ZrRuSi (Pnma)
functional: r2SCAN+SOC
density of states within about 0.4 eV of the Fermi energy: 0.435 states/eV per atom

MnB2 (P6/mmm), -1.2% uniaxial strain along [0001]
functional: r2SCAN
density of states within about 0.4 eV of the Fermi energy: 0.141 states/eV per atom
largest on-site spin moment: 2.949 μ_B
orbital magnetic moment μ<sub>L</sub> of the most magnetic species: 0.005 μ_B
energy difference ΔE with respect to the unstrained lattice: 1.057 meV/atom
tension-positive uniaxial stress: -3.665 GPa
experiment: unstrained MnB2 (P6/mmm): ordered moment = 2.6 μB (powder, for Mn, neutron diffraction)

PtSn2Nb2S10 (P-3m1)
functional: r2SCAN+D3(BJ)
density of states within about 0.4 eV of the Fermi energy: 0.259 states/eV per atom

YHf<sub>3</sub>N<sub>4</sub> (P6<sub>3</sub>/mmc)
functional: BEEF-vdW
density of states within about 0.4 eV of the Fermi energy: 0.292 states/eV per atom

In<sub>5</sub>AlN<sub>3</sub>As<sub>3</sub> (P3m1), +1.5% [0001]/[11-20] shear strain
functional: PBEsol
density of states within about 0.4 eV of the Fermi energy: 0.112 states/eV per atom
energy difference ΔE with respect to the unstrained lattice: 0.340 meV/atom
τ<sub>shear</sub>: 0.363 GPa

Ba4Hf3TiO11 (P4mm)
functional: r2SCAN+rVV10
density of states within about 0.4 eV of the Fermi energy: 0.234 states/eV per atom

Pb4Si7C (P3m1)
functional: LDA
density of states within about 0.4 eV of the Fermi energy: 0.215 states/eV per atom

Ba3Sr3Pb2SbGe3 (C2), +2% biaxial strain in the (010) plane, other dimensions held
functional: WC
density of states within about 0.4 eV of the Fermi energy: 0.524 states/eV per atom

Sn7Si4C3 (R3m)
functional: PBEsol
density of states within about 0.4 eV of the Fermi energy: 0.301 states/eV per atom

Sc<sub>7</sub>V<sub>2</sub>Te<sub>2</sub> (Imm2)
functional: PBEsol
density of states within about 0.4 eV of the Fermi energy: 1.134 states/eV per atom
spin polarisation near the Fermi level: -16.42 %
largest on-site spin moment: 1.817 μ_B

Y2BiTe (Fd-3m)
functional: PBEsol
density of states within about 0.4 eV of the Fermi energy: 0.415 states/eV per atom
total energy with respect to the R-3m-ordered phase: -0.133 meV/atom

Mo<sub>3</sub>AsP<sub>2</sub> (R32), R32 chemical order, 42% hetero-pairs
functional: mTASK
density of states within about 0.4 eV of the Fermi energy: 0.373 states/eV per atom

Gd<sub>3</sub>ZrO (P-4m2)
functional: PBEsol
density of states within about 0.4 eV of the Fermi energy: 1.065 states/eV per atom
modulus of rigidity (Hill average): 40.68 GPa
E<sub>VRH</sub>: 104.1 GPa
elastic stiffness c11: 116.5 GPa
elastic stiffness c12: 58.52 GPa
elastic stiffness c13: 60.68 GPa

VFeAs2 (Pmc21), spiral order, spins rotating in 90° steps
functional: PBEsol
density of states within about 0.4 eV of the Fermi energy: 0.888 states/eV per atom
largest on-site spin moment: 1.126 μ_B
ΔE vs. the FM-start solution: 21.29 meV per Fe atom

Fe<sub>2</sub>Pt<sub>5</sub>Zn (I4/mmm), ferromagnetic configuration
functional: mBEEF
density of states within about 0.4 eV of the Fermi energy: 0.649 states/eV per atom
spin polarisation near the Fermi level: -13.89 %
largest on-site spin moment: 3.220 μ_B

Ca<sub>2</sub>ZrBiO<sub>6</sub> (P2<sub>1</sub>/c)
functional: PBEsol
density of states within about 0.4 eV of the Fermi energy: 0.212 states/eV per atom

BaSrRu2Rh4In8 (P2/m)
functional: HSE06
density of states within about 0.4 eV of the Fermi energy: 0.401 states/eV per atom

MnFe<sub>8</sub>Ni<sub>3</sub> (Pmmm)
functional: PBEsol+SOC
density of states within about 0.4 eV of the Fermi energy: 1.107 states/eV per atom
largest on-site spin moment: 2.906 μ_B
maximum absolute site-resolved orbital moment m<sub>orb</sub>: 0.061 μ_B

PdPt3Sn8 (Pm-3m)
functional: PBEsol
remark: doubtful
density of states within about 0.4 eV of the Fermi energy: 0.423 states/eV per atom

Sc<sub>3</sub>CoGaAl<sub>2</sub>SnGe (Ima2)
functional: HSE06
density of states within about 0.4 eV of the Fermi energy: 0.264 states/eV per atom

In<sub>2</sub>Sb<sub>4</sub>N<sub>3</sub>P<sub>3</sub> (P3m1)
functional: r2SCAN+rVV10
density of states within about 0.4 eV of the Fermi energy: 0.349 states/eV per atom

SnNb<sub>3</sub>Se<sub>6</sub>Te<sub>2</sub> (P3m1), at 4.5 gigapascals
functional: mBEEF
density of states within about 0.4 eV of the Fermi energy: 0.548 states/eV per atom

FeCoPd<sub>4</sub>Pt<sub>10</sub> (C2/m)
functional: HSE06
density of states within about 0.4 eV of the Fermi energy: 0.557 states/eV per atom
spin polarisation near the Fermi level: -12.86 %
largest on-site spin moment: 3.744 μ_B

Ag<sub>2</sub>CuNTe<sub>4</sub> (I-42m)
functional: LDA
density of states within about 0.4 eV of the Fermi energy: 0.637 states/eV per atom

ZnWSe4 (Pnc2)
functional: PBEsol
density of states within about 0.4 eV of the Fermi energy: 0.426 states/eV per atom
total energy with respect to the P2/c-ordered phase: -3.363 meV/atom

Hf<sub>2</sub>TiV<sub>2</sub>Se<sub>10</sub> (P-3m1)
functional: rVV10
density of states within about 0.4 eV of the Fermi energy: 0.492 states/eV per atom
spin polarisation near the Fermi level: 55.99 %
largest on-site spin moment: 1.292 μ_B
MAE per atom (> 0 for easy axis): -0.072 meV/atom
MAE density (easy axis if positive): -0.493 MJ/m³
orbital magnetic moment μ<sub>L</sub> of the most magnetic species: -0.024 μ_B

Ba<sub>3</sub>Cu<sub>4</sub>Sb<sub>4</sub> (C2/m)
functional: r2SCAN
density of states within about 0.4 eV of the Fermi energy: 0.213 states/eV per atom

Zr4NiPt3Ge4 (Pm)
functional: LDA (VWN)
remark: doubtful: the average over energy may be far from the value at the Fermi level itself, and can even change the other way
density of states within about 0.4 eV of the Fermi energy: 0.349 states/eV per atom

SrMgZnSi<sub>2</sub> (I-4m2)
functional: PBEsol
density of states within about 0.4 eV of the Fermi energy: 0.297 states/eV per atom

Mn4NbW (P-3m1)
functional: vdW-DF-C09
remark: doubtful: the average over energy may be far from the value at the Fermi level itself, and can even change the other way
density of states within about 0.4 eV of the Fermi energy: 1.381 states/eV per atom

Ga<sub>2</sub>B<sub>5</sub>N<sub>6</sub>P (R3m)
functional: optPBE-vdW
density of states within about 0.4 eV of the Fermi energy: 0.034 states/eV per atom

C8H6N2O2Te4 (P-1), -2% biaxial strain in the (010) plane
functional: v2-sregTM
density of states within about 0.4 eV of the Fermi energy: 0.088 states/eV per atom